GGA-PBEsol run on NbPd5Zn (space group P4/mmm), neutral Pd_Zn, supercell size: 28 atoms finished: density of states within about 0.4 eV of the Fermi energy = 0.517 states/eV per atom
LDA run on Mg8SiGe3 (space group Pm-3m), Bi_Ge, 1 out of 6 (remark: doubtful: it includes the strain energy of another functional's geometry) finished: substitution energy = 0.71 eV
rev-vdW-DF2 run on Y2HfP3 (space group P-3m1) finished: density of states within about 0.4 eV of the Fermi energy = 0.246 states/eV per atom
r²SCAN run on Sc3Se2 (space group Pnma), In_Sc (site 2 of 3), 1 out of 24 finished: lattice parameter a = 10.57 angstrom, lattice constant b = 3.682 angstrom, lattice constant c = 10.39 angstrom, average distance from the impurity site to the 4 nearest atoms = 3.024 angstrom, change in average atomic volume = 1.188 %
GGA-PBEsol run on Ca2Zn2Bi3 (space group P-1), neutral Bi_i, supercell size: 28 atoms finished: density of states within about 0.4 eV of the Fermi energy = 0.316 states/eV per atom
HSE run on RbLaMo2O8 (space group P4/nnc), neutral V_O, 24-atom host supercell, chemical potentials taken from the elemental phases finished: defect formation enthalpy ΔH_f = 4.83 eV
GGA-PBEsol run on Pt4AgCu5, (101) film, about 8 Å thick ({501} on the underlying tetragonal axes), with Co for the outermost Cu finished: work function = 4.91 eV
HSE run on Li2ZrO3 (lithium metazirconate) (space group Cmmm), (010) facet, film thickness 14.2 Å finished: computed band-gap energy = 5.25 eV; vs measured: bulk Li2ZrO3 (C2/c): smallest direct gap = 5.5 eV (powder, UV-vis diffuse reflectance)